* Rb10Cu7Hg5Te20 (space group P-4m2): DFT (r2SCAN) formation energy -0.53 eV per atom
* KNi3Bi5 (space group #183): DFT (r2SCAN) formation energy -0.09 eV per atom
* BiSb2O4I (space group P4/mmm): DFT (r2SCAN) formation energy -1.16 eV per atom
* CsZn4GeAs2 (space group #123): DFT (r2SCAN) formation energy -0.29 eV per atom
* ScGeS (space group #129): DFT (r2SCAN) formation energy -1.32 eV per atom
* YCuSe2 (space group #156): DFT (r2SCAN) formation energy -1.42 eV per atom
* KNa2Tl2 (space group #166): DFT (r2SCAN) formation energy -0.12 eV per atom
* Rb3(SeO4)F (space group P-43m): DFT (r2SCAN) formation energy -1.82 eV per atom
* GaSe (space group #160): hybrid DFT (HSE06) formation energy -0.70 eV per atom; vs observed: GaSe (phase not stated): formation enthalpy = -38.5 kcal/mol (298 K)
* AgAlTe2 (space group #115): DFT (r2SCAN) formation energy -0.41 eV per atom
* KBiF6 (space group Fm-3m): DFT (r2SCAN) formation energy -2.37 eV per atom
* Li3PdTl2 (space group #123): DFT (r2SCAN) formation energy -0.31 eV per atom
* Li6Tl2P (space group #164): DFT (r2SCAN) formation energy -0.41 eV per atom
* Sn2Sb2Te5 (space group #164): optB86b-vdW formation energy -0.20 eV per atom
* SnGeO3 (space group #148): r2SCAN+rVV10 formation energy -1.72 eV per atom
* HfTaB2P (space group #156): DFT (r2SCAN) formation energy -1.00 eV per atom
* CaAlB3O7 (space group Cmme): DFT (r2SCAN) formation energy -2.96 eV per atom
* WZ InP: r2SCAN+rVV10 formation energy -0.35 eV per atom; vs observed: InP (F-43m): formation enthalpy = -70.2 kJ/mol (298 K, tin solution calorimetry)
* KTaTe2 (space group #160): r2SCAN+rVV10 formation energy -0.65 eV per atom
* NaLaO(OH)2 (space group #69): hybrid DFT (HSE06) formation energy -2.01 eV per atom
* Li5AgAs2 (space group Pm): hybrid DFT (HSE06) formation energy -0.66 eV per atom
* rutile ZnF2 (space group #136), nonmagnetic calculation: DFT (r2SCAN) formation energy -2.59 eV per atom; vs observed: ZnF2 (P42/mnm): formation enthalpy = -764.4 kJ/mol (298 K, fluorine bomb calorimetry)
* BaZnSb2 (space group #11): DFT (PBEsol) formation energy -0.63 eV per atom
* Cd2ZnTe3 (space group Imm2): r2SCAN+rVV10 formation energy -0.52 eV per atom